DFT results

As2Cr3O2Sr2 (C2) | HSE12 | maximum site-projected spin moment: 3.600 μ_B; vs experiment: As2Cr3O2Sr2 (I4/mmm): ordered moment = 3.34 μB (for Cr, neutron powder diffraction)